Simulation summary

According to PBEsol, In3GaPSb3 (#6) has a lowest zone-centre optic mode frequency (negative when imaginary) of 26.32 cm^-1.
At the PET-OMAD-S+D3(BJ) (machine-learned potential) level, InGaAl2Sb4 (#115) shows a heat of formation of -0.02 eV/atom.
At the PBEsol level, Ba4N2HI (R-3m) (+0.75% uniaxial strain along [0001]) (remark: doubtful) shows an orientationally averaged electronic relative permittivity εr,∞ of 6.601 and a polarization-averaged long-wavelength refractive index of 2.569.
In the lab, unstrained Li2O (Fm-3m) shows a volume of 8.23 Å³/atom (diffraction). At the HSE06 level, Li2O (#225) (+1.5% [001] uniaxial strain) shows a V/N of 8.0 Å³/atom.
According to r²SCAN, Cu2HgSiSe4 (#121) (-4.5% biaxial (001) strain at constant perpendicular cell length) has a lowest zone-centre optic mode frequency (negative when imaginary) of 20.24 cm^-1.
According to HSE06, ordered Mg0.75Zn0.25O (#215) (at 16 gigapascals) has a computed bandgap energy of 4.85 eV.
At the PBEsol level, AgAu3Sn (#8) shows a heat of formation of -0.08 eV/atom.
At the LDA level, MnNi7 (Fm-3m) (-2.25% biaxial strain in the (001) plane) shows an electronic density of states near the Fermi level (within about 0.2 eV) of 1.467 states/eV per atom, a spin polarization near the Fermi level of -42.74 % and a maximum site-projected spin moment of 2.960 Bohr magnetons.
According to SCAN+rVV10, Zr3STe5 (#156) has an electronic density of states near the Fermi level (within about 0.2 eV) of 0.214 states/eV per atom.
At the PBEsol level, chalcopyrite ZnSiAs2 (at 3 gigapascals) shows a change in cell volume of -3.594 %.
According to PBEsol, AuAg4In (#156) has a heat of formation of 0.02 eV/atom.
Measurements on unstrained LaCuO2 (3-layer polytype, R-3m) find a highest zone-centre phonon of 652 cm⁻¹ (powder, Raman). At the r²SCAN level, delafossite LaCuO2 (+1.2% isotropic strain within the (0001) plane) (remark: without LO-TO splitting) shows a highest Γ-point phonon frequency of 650 cm^-1.